Simulation summary

r2SCAN meta-GGA run on ordered PtTe0.5Se0.5 (P4/mmm, no. 123) finished: volume = 20 Å³/atom
EAM (force field) run on Pt5Au3 (R-3m, no. 166) finished: volume = 16 Å³/atom
DFT (PBEsol) run on LiIr2AgO6 (R3, no. 146), -1% strain applied along the [11-20] axis finished: volume = 11 Å³/atom
DFT (PBEsol) run on La2CuO4 (Cmce), +1% biaxial strain in the (001) plane finished: volume = 13 Å³/atom; vs experimental value: unstrained La2CuO4 (Cmce): volume 13.63 Å³/atom (diffraction)
PET-OMat-S (machine-learned potential) run on B6NAs5 (Pmm2, no. 25) finished: volume = 13 Å³/atom
r2SCAN meta-GGA run on Bi2S3 (P31c, no. 159), (0001) in-plane biaxial strain of +0.8% finished: volume = 27 Å³/atom; vs experimental value: unstrained Bi2S3 (Pnma): volume 25.11 Å³/atom (diffraction)
r2SCAN meta-GGA run on Ag3POSe3 (Cm) finished: volume = 23 Å³/atom
LAK run on CdTi2Mo (P4/mmm, no. 123) finished: volume = 18 Å³/atom